Computed values

orthorhombic ordered Mo0.25W0.75 (Ama2)
functional: PBE+SOC
volume: 16.2 Å3/atom

rhombohedral InSbSeTe2 (R3m), ε_biax = -3% in the (0001) plane
functional: PBE+D3(BJ)
volume: 28.3 Å3/atom

rock-salt ScN (Fm-3m), +1.2% uniaxial strain along [110]
functional: PBEsol
volume: 11.2 Å3/atom
experimental value: unstrained ScN (Fm-3m): volume 11.39 Å³/atom (diffraction)

tetragonal Ti2PN (P4/mmm)
functional: PBE
volume: 12.7 Å3/atom

triclinic LaB2O4Cl (P-1)
functional: PBEsol
volume: 13.3 Å3/atom
experimental value: volume 13.53 Å³/atom (diffraction)

orthorhombic InOH (Fddd)
functional: SevenNet-0+D3(BJ) (machine-learned potential)
volume: 12.0 Å3/atom

Nb4VS8 (P63/mmc)
functional: MACE-MPA-0 (machine-learned potential)
volume: 18.1 Å3/atom

Co3Ni2Si10 (R-3m), -2% uniaxial strain along [1-100]
functional: PBEsol
volume: 12.5 Å3/atom